Computed values

## TiIn (space group Pmma)
r²SCAN results
EPC constant λ: 0.411
electron mean free path at 300 K: 3.782 nm

## TiPtGe (space group P$\bar{6}$2m, #189)
GGA-PBEsol results
computed E$_{gap}$: 0.0 eV

## Pb6Se3TeS2 (space group C2/m)
r²SCAN results
mean atomic volume: 29 Å³ per atom

## LiBa$_2$AgP$_2$ (space group P$\bar{6}$m2, #187), on the lattice of LiBa2AgAs2
revM06 results
computed E$_{gap}$: 2.5 eV

## Ca$_2$MnN$_2$ (space group C2/m, #12)
SOGGA results
remark: not the ground state
magnetic moment per atom: 0.2 μB/atom

## ScRbO$_2$ (space group P6$_3$/mmc, #194)
PBEsol+U results
mean atomic volume: 16 Å³ per atom
experiment: volume 14.63 Å³/atom (diffraction)

## barium zirconium oxide (BaZrO$_3$) (space group I4/mcm, #140)
SevenNet-l3i5+D3(BJ) (machine-learned potential) results
mean atomic volume: 15 Å³ per atom
experiment: BaZrO3 (Pm-3m): volume 14.73 Å³/atom (diffraction)

## orthorhombic lanthanum indium oxide (space group Pnma, #62), -1.5% uniaxial strain along [100]
r²SCAN results
length of lattice vector a: 5.861 angstrom
lattice parameter b: 8.294 angstrom
unit-cell parameter c: 5.766 angstrom
ρ$_{calc}$: 7.150 g/cc
mean nearest-neighbor separation: 2.207 angstrom
shortest O–neighbor distance in the first coordination shell: 2.155 angstrom
experiment: LaInO3 (Pnma): a = 5.94, b = 8.216, c = 5.723 Å (295 K, diffraction, on the paper's own axes)